Simulation summary

Cl$_2$Zn (P$\bar{3}$m1, trigonal) by rev-vdW-DF2 -> lowest optical phonon at the zone centre (negative if imaginary) 124.6 cm⁻¹
demicheleite-(Br) (BiBrS), ε$_{biax}$ = +1.5% in the (100) plane by PBE+D3(BJ) -> volume 27.3 Å³/atom; vs experimental value: unstrained BiBrS (Pnma): volume 26.00 Å³/atom (diffraction)
zinc-blende SnTe by HSE06 hybrid DFT -> calculated smallest direct gap 1.135 eV; vs experimental value: SnTe (rock salt, Fm-3m): band gap 0.18 eV
In$_4$N$_3$P (P$\bar{4}$3m, cubic) by optB88-vdW -> volume 18.3 Å³/atom